Simulation summary

rhombohedral indium gallium antimonide (InGa$_3$Sb$_4$) [R3m, #160] was studied in PET-OMat-S (machine-learned potential) (remark: without LO-TO splitting), where its highest optical phonon frequency at Γ equals 206 cm-1. Within LDA, rhombohedral calcium lead selenide (CaPbSe$_2$) [R-3m, #166] is found to have a C$_{13}$ of 44.62 GPa, a C$_{33}$ of 90.96 GPa, a C$_{44}$ of 49.20 GPa, a Poisson's ratio ν$_H$ in the Hill approximation of 0.262, a longitudinal wave velocity of the polycrystalline aggregate of 4.014 km s⁻¹ and an aggregate shear-wave velocity V$_S$ of 2.281 km s⁻¹. Within GGA-PBE, LuNbSe4 [P-6m2] (-1% biaxial strain in the (0001) plane) is found to have an average DOS within approximately ±0.2 eV of the Fermi level of 1.010 states/eV per atom. orthorhombic lithium vanadium niobium oxide (Li$_2$VNbO$_6$) [Amm2, #38] (with the lattice vectors of Li$_2$TaNbO$_6$) was studied in HSE, where its calculated lowest direct bandgap equals 3.755 eV. Within r²SCAN, rock-salt nickel monoxide (remark: not the ground state; doubtful) is found to have a highest spin moment of any atom of 1.694 μ_B. Experimentally, it has an ordered moment of 1.93 μB (for Ni). Within HSE06@PBE, trigonal W$_4$SSe$_7$ [P3m1, #156] is found to have a calculated lowest direct bandgap of 1.583 eV. diopside (calcium magnesium disilicate) [C2/c, #15] ((001) biaxial strain, ε = +1%) was studied in rigid-ion Morse (force field), where its average volume per atom equals 11.5 A^3/atom. Experimentally, unstrained CaMgSi2O6 (C2/c) has a volume of 10.98 Å³/atom (diffraction). Within SevenNet-l3i5+D3(BJ) (machine-learned potential), rhombohedral SbScSe$_2$Te [R3m, #160] is found to have a compression modulus of 38 GPa. orthorhombic titanium orthosilicate [Cmmm, #65] ((001) biaxial strain, ε = +2%) was studied in MACE-MPA-0+D3(BJ) (machine-learned potential), where its ΔE vs. the undeformed cell equals 9.641 meV atom⁻¹ and its average in-plane normal stress (+ tensile, − compressive) equals 8.154 GPa. Within r²SCAN, monoclinic strontium vanadium tin oxide (Sr$_3$VSn$_2$O$_9$) [C2/c, #15] is found to have a highest spin moment of any atom of 0.980 μ_B. orthorhombic hafnium titanium oxide (HfTi$_3$O$_8$) [Immm, #71] was studied in GGA-PBEsol (remark: doubtful), where its CBM effective mass equals 0.98 m0. Within SevenNet-l3i5 (machine-learned potential), orthorhombic Pd$_4$GeSi [Pmc2$_1$, #26] is found to have a formation energy of -0.61 eV/atom.